First-principles data

GaAl3N4 (P3m1), neutral interstitial gallium (Ga_i), 32-atom cell, from the pure elements
functional: optB88-vdW
remark: doubtful: it includes the strain energy of another functional's geometry
ΔE_f: 10.3 eV

Hf3ZrS5Se3 (Cm), V substituting for Hf (next to 4 S and 2 Se), 1 in 6
functional: PBE+D3(BJ)
substitutional energy: 2.7 eV

TiNbCN (R3m), (11-20) surface, 9.3 Å film
functional: PET-OMAD-S (machine-learned potential)
surface energy γ: 3.1 J/m^2

TaMoSe4 (Cm), 2D sheet, 1 layer
functional: DFT-LDA
remark: doubtful: it includes the strain energy of another functional's geometry
heat of formation: -0.7 eV atom⁻¹

BiAsSeTe2 (R3m), 2D sheet, 2 layers
functional: HSE06@PBE
remark: doubtful
VBM depth below vacuum: 4.9 eV

MnP-type PtGe (Pnma)
functional: SevenNet-0 (machine-learned potential)
heat of formation: -0.5 eV atom⁻¹
measured: formation enthalpy -91 kJ/mol (by direct synthesis calorimetry)

In2AlAs2Sb (Imm2), (100) facet, 6.5 Å film
functional: PET-OMAD-S+D3(BJ) (machine-learned potential)
surface energy γ: 0.8 J/m^2

AuBr (P42/ncm), 2D sheet, 2 layers
functional: r²SCAN+D3(BJ)
remark: doubtful
mean nearest-neighbour (NN) spacing: 2.478 Å
separation of the outermost nuclei along the surface normal: 10.31 Å

hexagonal BaTiO3
functional: DFT (PBE)
unit cell dimension a: 5.784 Å
c-axis length: 14.09 Å
measured: a = 5.735, c = 14.05 Å (hexagonal)

Ga4AlIn3N8 (R-3m)
functional: DFT (PBE)
remark: doubtful: the cell and its end members may not have kept one structure
ΔE_mix vs. R-3m GaInN2 and R-3m GaAlN2: 54.51 meV/atom

alpha-MoSi2 (I4/mmm), (110) surface, 11.3 Å film
functional: vdW-DF-C09
WF: 4.2 eV
measured: MoSi2 (I4/mmm): work function 4.73 eV

CdHgSTe (P3m1), (11-20) facet, 6.7 Å film
functional: DFT (PBEsol)
VBM depth below vacuum: 5.4 eV

Sn2SiGeSe6S2, 2D sheet
functional: HSE06@PBE
VBM depth below vacuum: 6.4 eV

Sn3GeO8 (C2/m), neutral germanium-on-tin antisite (GeSn) (site 1 of 2), 36-atom cell
functional: PBE+D3(BJ)
calculated widest band gap in the vicinity of the Fermi level: 0.501 eV
calculated HOMO-LUMO gap: 0.501 eV

Na3PS4, (001) thin film, about 14 Å thick (on the ordered crystal's own axes), with O for the outermost S
functional: HSE06@PBE
VBM depth below vacuum: 5.6 eV

chalcopyrite AgInSe2
functional: DFT (PBEsol)
heat of formation: -0.4 eV atom⁻¹
measured: formation enthalpy -241.8 kJ/mol, or -0.6265 eV/atom

MgCdCl4 (C2/m)
functional: PBE+D3(BJ)
remark: without LO-TO splitting
highest optical phonon frequency at Γ: 297 1/cm

alpha-quartz SiO2 (P3221)
functional: DFT-LDA
calculated minimum direct band gap: 6.039 eV
measured: SiO2 (P42/mnm): optical gap 8.75 eV (single crystal, 290 K, optical absorption threshold)

w-BN (P63mc), (11-20) facet, 6.4 Å film
functional: non-SCC DFTB+LJ (tight binding)
surface energy γ: 1.5 J/m^2

zinc-blende CdS
functional: CHGNet 0.3.0+D3(BJ) (machine-learned potential)
bulk elastic modulus: 60 GPa
measured: CdS (P63mc): bulk modulus 62 GPa

NiCuAl (P3m1)
functional: EAM (force field)
remark: doubtful: it relaxed to a cell whose proportions differ from the given one's by over 8%; without LO-TO splitting
highest optical phonon frequency at Γ: 250 1/cm

LaB6 (Pm-3m), calcium-on-lanthanum substitution (CaLa), 1 in 4
functional: PET-MAD-S 1.6 (machine-learned potential)
substitutional energy: 0.7 eV

CdZnS2 (P-4m2), bismuth-on-cadmium substitution (BiCd), under -1.5% of biaxial strain in the (001) plane, 1 in 8
functional: DFT (PBE)
substitutional energy: 2.6 eV

Hf3ZrSe8 (P2/m)
functional: PET-OMAD-S+D3(BJ) (machine-learned potential)
heat of formation: -1.3 eV atom⁻¹